ZrMnIr (space group Imma)
functional: LDA
net moment: 0.00 μB/atom

Sr₂YScAg₄Zn₄ (space group C2/m, monoclinic)
functional: SevenNet-l3i5 (machine-learned potential)
volume: 23.4 Å³/atom

Ag₂Cu₇Sn₃ (space group P3m1, trigonal)
functional: r2SCAN
density of states within about 0.4 eV of the Fermi level: 0.214 states/eV per atom

AlBN₂ (space group Pmm2, orthorhombic), at a pressure of 8 GPa
functional: HSE06
calculated smallest direct gap: 4.083 eV

Y2ScAlN4 (space group C2/m)
functional: LDA
remark: doubtful: the gap is so narrow that the bands may be crossed or inverted
calculated smallest direct gap: 1.050 eV

Cu₃AsSeS₃ (space group Amm2, orthorhombic)
functional: LDA
density of states within about 0.4 eV of the Fermi level: 0.280 states/eV per atom

Mg₂VO₃ (space group Immm, orthorhombic), +2% [010] uniaxial strain, lateral dimensions fixed
functional: r2SCAN
net moment: 0.00 μB/atom

MoRuIrO6 (space group P-3m1), P-3m1 order with 0% unlike pairs
functional: LDA
net moment: 0.20 μB/atom

LaCuGa₃ (space group I4mm, tetragonal), +2% [110] uniaxial strain, lateral dimensions fixed
functional: PBEsol
remark: doubtful
uniaxial stress, positive in tension: 2.982 GPa

Al3B3N5Sb (space group Cm), at 2.5 GPa
functional: r²SCAN+D3(BJ)
remark: doubtful: the k-mesh, or the interpolation on it, may be too coarse
density of states within about 0.4 eV of the Fermi level: 0.145 states/eV per atom

IrGe (space group Pnma, orthorhombic)
functional: HSE06
remark: doubtful: it includes the strain energy of another functional's geometry
energy of formation: -0.46 eV/atom
experimental value: formation enthalpy -66.2 kJ/mol (by direct synthesis calorimetry)

MnMo₅ (space group Cmmm, orthorhombic)
functional: WC
remark: not the ground state
density of states within about 0.2 eV of the Fermi level: 0.987 states/eV per atom
spin polarisation near the Fermi level: 36.97 %
largest spin moment on one atom: 2.025 μB

AgNiS₂ (space group P6₃/mmc, hexagonal)
functional: MS2
density of states within about 0.2 eV of the Fermi level: 0.621 states/eV per atom

IrCuAl2 (space group Cmme), -0.8% uniaxial strain along [010]
functional: HSE06
volume: 13.2 Å³/atom

CaCrRh₂ (space group P4/mmm, tetragonal), at a pressure of 9 GPa
functional: HSE06
calculated band gap: 0.00 eV

PuAsTe (space group P4/nmm, tetragonal)
functional: SevenNet-l3i5 (machine-learned potential)
remark: doubtful: it relaxed to a cell whose proportions differ from the given one's by over 8%
energy of formation: -1.02 eV/atom

Pd₂CuSn (space group P4/mmm, tetragonal)
functional: optB88-vdW
elastic constant C13: 124.1 GPa
elastic constant C33: 181.1 GPa
elastic constant C44: 50.63 GPa
Poisson's ratio (Hill average): 0.366
longitudinal speed of sound in a polycrystal: 4.341 km/s
transverse speed of sound in a polycrystal: 1.996 km/s

Mg₄La₄N₄SO₃ (space group Cm, monoclinic), (001) biaxial strain, ε = +1.5%
functional: HSE06
volume: 17.6 Å³/atom

HfTaTi2O8 (space group C2/m)
functional: PET-OMat-S (machine-learned potential)
remark: without LO-TO splitting
top optical phonon: 740 cm-1

TiPt2S2Se4 (space group P-3m1)
functional: vdW-DF-cx
volume: 20.7 Å³/atom

Ba₃LaTa₄Ir₄ (space group I4mm, tetragonal), cell parameters taken from Ba₃SrTa₄Ir₄
functional: r2SCAN
calculated band gap: 0.00 eV

Rb₂KAs (space group P6₃/mmc, hexagonal)
functional: MACE-MPA-0 (machine-learned potential)
volume: 41.4 Å³/atom

WReS₂Te₂ (space group Cm, monoclinic)
functional: rVV10
volume: 22.5 Å³/atom

Nb₅Mo₄ (space group P3̄m1, trigonal)
functional: PET-OMat-S (machine-learned potential)
energy of formation: -0.09 eV/atom

La₃Li₂Sn₂ (space group Immm, orthorhombic), (001) biaxial strain, ε = -1.2%
functional: PET-MAD-S 1.6 (machine-learned potential)
energy relative to the unstrained cell: 2.337 meV/atom
mean in-plane stress, positive in tension: -1.007 GPa

TeAsBr (space group P2₁/m, monoclinic)
functional: rev-vdW-DF2
mean electron mass: 0.29 m_e

PdIn2Br4Cl2 (space group I4/mmm), -1.5% uniaxial strain along [001]
functional: PBEsol
energy relative to the unstrained cell: 0.285 meV/atom
uniaxial stress, positive in tension: -0.183 GPa

Cd4S2SeTe (space group P3m1), -2% uniaxial strain along [0001]
functional: PBEsol
remark: doubtful: the gap is so narrow that the bands may be crossed or inverted
calculated band gap: 0.03 eV

ZrInAl₂ (space group P4/mmm, tetragonal)
functional: HSEsol+SOC
remark: doubtful
mean Fermi velocity: 6.569 10⁵ m/s

Bi2SbS4 (space group Imma), +1% uniaxial strain along [100]
functional: HSE06
volume: 26.4 Å³/atom

C₆H₄N₂O (space group P2₁/c, monoclinic), at a pressure of 1 GPa
functional: mTASK
remark: doubtful
mean electron mass: 7.42 m_e

Mo3S4Se2 (space group Cm), -1.5% biaxial strain in the (001) plane
functional: r²SCAN+D3(BJ)
hole mass (harmonic mean over directions): 0.768 m_e
energy relative to the unstrained cell: 3.866 meV/atom
mean in-plane stress, positive in tension: -2.147 GPa